When Ga3B3N5As in P3m1 (-0.75% biaxial strain in the (0001) plane) is calculated with r2SCAN+rVV10, the strain perpendicular to the (0001) plane is 0.132 %.
We ran PBE+D3(BJ) on In2PI in R3m and found that its mean atomic volume is 33.8 Å3/atom.
We ran SevenNet-0 (machine-learned potential) on YNi4Al intermetallic in P-6m2 and found that its B_0 is 136 GPa.
When the calcium lanthanum aluminum oxide CaLaAlO4 in I4mm (+3% biaxial strain parallel to (110)) is calculated with PBE, the strain energy is 18.62 meV atom⁻¹ and the mean in-plane stress (negative in compression) is 7.827 GPa.
We ran AM05 on Zr3Ag intermetallic in Pm-3m (-0.5% biaxial strain parallel to (001)) and found that its mean density of states in a window of roughly ±0.2 eV centred on E_F is 1.302 states/eV per atom, its mean Fermi speed is 2.824 10⁵ m/s, its strain energy is 0.255 meV atom⁻¹ and its mean in-plane stress (negative in compression) is -0.512 GPa.
We ran PET-MAD-S 1.6 (machine-learned potential) on ordered Hf0.5Zr0.5O2 in I4_1/a (+1.6% strain applied along the [001] axis) and found that its strain energy is 2.601 meV atom⁻¹ and its uniaxial stress (tension positive) is 4.459 GPa.
We ran PBEsol on C3Si3N8 in Pm and found that its mean atomic volume is 8.3 Å3/atom.
We ran AM05 on rutile hafnium dioxide and found that its B_0 is 227 GPa. In experiments on HfO2 (PbCl2 type, Pnma), the bulk modulus is 340 GPa.
When ordered Ta0.5Nb0.5W in P2/m (+2% biaxial strain parallel to (001)) is calculated with LDA, the mean density of states in a window of roughly ±0.2 eV centred on E_F is 0.685 states/eV per atom.
When the iron scandium indium sulfide Fe2ScIn3S8 in R-3m is calculated with PBE, the mean atomic volume is 21.5 Å3/atom.
When In3GaPAs3 in Amm2 is calculated with PBE, the ΔE_f is -0.26 eV/atom.
We ran CHGNet 0.3.0 (machine-learned potential) on niobium metal (Nb) and found that its B_0 is 132 GPa. Experimentally, it has a bulk modulus of 170.2 GPa (300 K).
When the gold gallium telluride AuGaTe2 in P4/nmm is calculated with PBEsol (remark: doubtful: it includes the strain energy of another functional's geometry), the ΔE_f is -0.08 eV/atom.
We ran PBE on the praseodymium palladium nickel germanide Pr2Pd2NiGe5 in Ibam and found that its mean atomic volume is 19.0 Å3/atom.
When MgO in P42/mnm (-1% uniaxial strain along [001]) is calculated with PBEsol, the unit-cell parameter a is 5.529 Å, the lattice constant c is 3.242 Å, the crystal density is 2.701 g/cm3, the mean NN distance is 1.951 Å, the shortest center-to-vertex distance in the Mg coordination polyhedron is 1.951 Å and the maximum distance from Mg to its first-shell neighbors is 1.997 Å. Experiment gives unstrained MgO (Fm-3m) a density of 3.58 g/cm³ (Irtran 5).
When L12 Ni3Ti in Pm-3m is calculated with revPBE, the mean atomic volume is 12.0 Å3/atom. As measured, Ni3Ti (P63/mmc) has a volume of 11.67 Å³/atom (diffraction).